Computed values

## monoclinic Na2FeSe2O8 (C2/c)
r²SCAN results
net spin moment: 0.0 μB/atom

## W2S3Se, sheet
GGA-PBEsol results
computed band-gap energy: 1.8 eV

## wurtzite AlAs
GW (G0W0 from LDA) results
computed minimum vertical band gap: 2.185 eV
experiment: AlAs (F-43m): smallest direct gap = 3.0 eV (approximate)

## La2PbSnO6 (R-3)
GGA-PBE results
ΘD (elastic): 312.2 K

## In2Al2SbPAs2 (P1), P1 order with 67% unlike pairs
GGA-PBE results
ΔEf: -0.3 eV/atom

## MgGeO3 ilmenite, -0.75% uniaxial strain along [11-20]
LDA results
remark: doubtful
orientationally averaged effective hole mass (harmonic average): 1.786 m₀

## TiSiO4 (Cmmm), on the lattice of GeSiO4
r²SCAN results
computed band-gap energy: 1.5 eV

## orthorhombic Sr2CaTi3O9 (Cmmm)
LDA results
distance from Ca to its farthest first-shell neighbor: 2.720 angstrom

## B1 YAs
GGA-PBE results
density of states N(E) averaged over approximately EF ± 0.2 eV: 0.111 states/eV per atom

## tetragonal CuSnO2 (P4mm)
r2SCAN+D3(BJ) results
remark: doubtful: it relaxed to a cell whose proportions differ from the given one's by over 8%
ΔEf: -0.9 eV/atom

## orthorhombic BaSrTi2O6 (Amm2), +2.4% biaxial strain in the (001) plane
GGA-PBEsol results
remark: without LO-TO splitting
highest-frequency Γ mode without LO–TO splitting: 649 cm^-1

## Ag
GGA-PBEsol results
mass density: 10.75 g/cm^3
cell length a: 4.055 angstrom
experiment: density = 10.5 g/cm³ (cubic close-packed), a = 4.087 Å (298 K)

## spinel MgAl2S4
WC results
mean atomic volume: 19 Å³/atom
experiment: MgAl2S4 (Pnma): volume = 19.10 Å³/atom (diffraction)

## cubic SnSiO3 (Pm-3m)
GGA-PBE results
ΔEf: -1.7 eV/atom

## FeCoGeSi (P21), +1% biaxial strain in the (001) plane
PET-OMat-S (machine-learned potential) results
strain energy per atom: 2.132 meV/atom
mean in-plane stress (negative in compression): 2.875 GPa

## rhombohedral W4Mo (R-3m), +1% biaxial strain in the (0001) plane
PET-OMAD-S (machine-learned potential) results
remark: without LO-TO splitting
highest-frequency Γ mode without LO–TO splitting: 231 cm^-1